First-principles data

Compound; Space group; System; Method; Remark; Result; lab value
KLiZnSe₂; I4̄m2, #119; -; PBEsol on HSE06 bands+SOC; -; "isotropic average of the electron mobility at T = 300 K 132.9 cm² V⁻¹ s⁻¹; electron mobility in the ab plane at 300 K 140.6 cm² V⁻¹ s⁻¹; c-axis electron mobility at 300 K 117.6 cm² V⁻¹ s⁻¹"; -
RbInO₂; R3̄m, #166; -; PBEsol on HSE06 bands+SOC; -; "isotropic average of the electron mobility at T = 300 K 149.7 cm² V⁻¹ s⁻¹; electron mobility in the ab plane at 300 K 166.2 cm² V⁻¹ s⁻¹; c-axis electron mobility at 300 K 116.8 cm² V⁻¹ s⁻¹; μe along the stress axis at 300 K 116.8 cm² V⁻¹ s⁻¹; average μe perpendicular to the stress direction at T = 300 K 166.2 cm² V⁻¹ s⁻¹"; -
InAl₂P₃; P3m1, #156; (0001) in-plane biaxial strain of -0.5%; PBEsol on HSE06 bands+SOC; -; "isotropic average of the electron mobility at T = 300 K 337.4 cm² V⁻¹ s⁻¹; mean mobility of electrons parallel to the strained plane at T = 300 K 337.9 cm² V⁻¹ s⁻¹; electron drift mobility at 300 K, perpendicular to the strain plane 336.4 cm² V⁻¹ s⁻¹; isotropically averaged hole mobility (T = 300 K) 109.4 cm² V⁻¹ s⁻¹; 300 K average hole mobility in the plane of the applied strain 154.9 cm² V⁻¹ s⁻¹; μh (300 K, perpendicular to the strained plane) 18.42 cm² V⁻¹ s⁻¹"; -
NaLi₂P; Fm3̄m, #225; -; PBEsol on HSE06 bands+SOC; -; "isotropic average of the electron mobility at T = 300 K 143.5 cm² V⁻¹ s⁻¹; isotropically averaged hole mobility (T = 300 K) 43.68 cm² V⁻¹ s⁻¹"; -
NaBiSe₂; R3m, #160; -; PBEsol on HSE06 bands+SOC; -; "isotropic average of the electron mobility at T = 300 K 120.4 cm² V⁻¹ s⁻¹; electron mobility in the ab plane at 300 K 159.2 cm² V⁻¹ s⁻¹; c-axis electron mobility at 300 K 42.86 cm² V⁻¹ s⁻¹; isotropically averaged hole mobility (T = 300 K) 16.39 cm² V⁻¹ s⁻¹; mobility of holes parallel to the basal plane at T = 300 K 16.75 cm² V⁻¹ s⁻¹; μh along c at 300 K 15.68 cm² V⁻¹ s⁻¹"; -
Al2AsSb; R3m; -; PBEsol on HSE06 bands+SOC; -; "isotropic average of the electron mobility at T = 300 K 2895 cm² V⁻¹ s⁻¹; electron mobility in the ab plane at 300 K 3095 cm² V⁻¹ s⁻¹; c-axis electron mobility at 300 K 2496 cm² V⁻¹ s⁻¹; μe along the stress axis at 300 K 2496 cm² V⁻¹ s⁻¹; average μe perpendicular to the stress direction at T = 300 K 3095 cm² V⁻¹ s⁻¹; isotropically averaged hole mobility (T = 300 K) 647.2 cm² V⁻¹ s⁻¹"; -
alpha-SnS; Pnma; -; PBEsol on HSE06 bands+SOC; -; "isotropic average of the electron mobility at T = 300 K 207.1 cm² V⁻¹ s⁻¹; mean mobility of electrons parallel to the strained plane at T = 300 K 182.2 cm² V⁻¹ s⁻¹; electron drift mobility at 300 K, perpendicular to the strain plane 257.1 cm² V⁻¹ s⁻¹; isotropically averaged hole mobility (T = 300 K) 36.16 cm² V⁻¹ s⁻¹; 300 K average hole mobility in the plane of the applied strain 28.37 cm² V⁻¹ s⁻¹; μh (300 K, perpendicular to the strained plane) 51.74 cm² V⁻¹ s⁻¹"; electron mobility 8.3 cm²/(V s) (polycrystal, n-type, grain-boundary scattering present), hole mobility 7.32 cm²/(V s) (polycrystal, 9e+14 carriers per cm³, 295 K, Hall mobility, van der Pauw Hall effect)
B3N2P; I-4m2; -2.4% uniaxial strain along [110]; PBEsol on HSE06 bands+SOC; -; "isotropic average of the electron mobility at T = 300 K 557.7 cm² V⁻¹ s⁻¹; μe along the stress axis at 300 K 219.7 cm² V⁻¹ s⁻¹; average μe perpendicular to the stress direction at T = 300 K 726.7 cm² V⁻¹ s⁻¹; isotropically averaged hole mobility (T = 300 K) 227.3 cm² V⁻¹ s⁻¹; μp (⊥ stress, avg., 300 K) 225.3 cm² V⁻¹ s⁻¹"; -
NaCaP; F4̄3m, #216; -; PBEsol on HSE06 bands+SOC; -; isotropic average of the electron mobility at T = 300 K 55.41 cm² V⁻¹ s⁻¹; -
1T-hafnium(IV) sulfide; P3̄m1, #164; at 6 GPa; PBEsol on HSE06 bands+SOC; -; "isotropic average of the electron mobility at T = 300 K 45.24 cm² V⁻¹ s⁻¹; electron mobility in the ab plane at 300 K 57.57 cm² V⁻¹ s⁻¹; isotropically averaged hole mobility (T = 300 K) 78.73 cm² V⁻¹ s⁻¹; mobility of holes parallel to the basal plane at T = 300 K 42.72 cm² V⁻¹ s⁻¹; μh along c at 300 K 150.7 cm² V⁻¹ s⁻¹"; -
wurtzite beryllium monoxide; -; uniaxial strain ∥ [11̄00]: +3.6%; PBEsol on HSE06 bands+SOC; -; "isotropic average of the electron mobility at T = 300 K 438.1 cm² V⁻¹ s⁻¹; μe along the stress axis at 300 K 459.2 cm² V⁻¹ s⁻¹; average μe perpendicular to the stress direction at T = 300 K 427.6 cm² V⁻¹ s⁻¹"; -
InScN₂; I4̄2d, #122; -; PBEsol on HSE06 bands+SOC; -; "isotropic average of the electron mobility at T = 300 K 335.3 cm² V⁻¹ s⁻¹; electron mobility in the ab plane at 300 K 329.8 cm² V⁻¹ s⁻¹; c-axis electron mobility at 300 K 346.2 cm² V⁻¹ s⁻¹; isotropically averaged hole mobility (T = 300 K) 12.69 cm² V⁻¹ s⁻¹; mobility of holes parallel to the basal plane at T = 300 K 13.25 cm² V⁻¹ s⁻¹; μh along c at 300 K 11.58 cm² V⁻¹ s⁻¹"; -
SrCaAuP; F-43m; -; PBEsol on HSE06 bands+SOC; -; "isotropic average of the electron mobility at T = 300 K 247.5 cm² V⁻¹ s⁻¹; isotropically averaged hole mobility (T = 300 K) 430.5 cm² V⁻¹ s⁻¹"; -
LiZn2AlO4; I-42m; -; PBEsol on HSE06 bands+SOC; -; "isotropic average of the electron mobility at T = 300 K 149.9 cm² V⁻¹ s⁻¹; electron mobility in the ab plane at 300 K 146.2 cm² V⁻¹ s⁻¹; c-axis electron mobility at 300 K 157.3 cm² V⁻¹ s⁻¹"; -
InGa₂N₃; P3m1, #156; (0001) in-plane biaxial strain of -1.2%; PBEsol on HSE06 bands+SOC; -; "isotropic average of the electron mobility at T = 300 K 2080 cm² V⁻¹ s⁻¹; mean mobility of electrons parallel to the strained plane at T = 300 K 1890 cm² V⁻¹ s⁻¹; electron drift mobility at 300 K, perpendicular to the strain plane 2461 cm² V⁻¹ s⁻¹; isotropically averaged hole mobility (T = 300 K) 46.90 cm² V⁻¹ s⁻¹; 300 K average hole mobility in the plane of the applied strain 64.92 cm² V⁻¹ s⁻¹; μh (300 K, perpendicular to the strained plane) 10.84 cm² V⁻¹ s⁻¹"; InGa2N3 (alloy, P63mc): electron mobility 30 cm²/(V s) (film, doped, 300 nm, 1.7e+19 carriers per cm³, in the basal plane, 295 K, Hall mobility, mid-infrared optical Hall effect)
boron monoarsenide (BAs); R3̄m, #166; -; PBEsol on HSE06 bands+SOC; doubtful; "isotropic average of the electron mobility at T = 300 K 1356 cm² V⁻¹ s⁻¹; c-axis electron mobility at 300 K 2343 cm² V⁻¹ s⁻¹; isotropically averaged hole mobility (T = 300 K) 2156 cm² V⁻¹ s⁻¹; mobility of holes parallel to the basal plane at T = 300 K 2346 cm² V⁻¹ s⁻¹; μh along c at 300 K 1777 cm² V⁻¹ s⁻¹"; -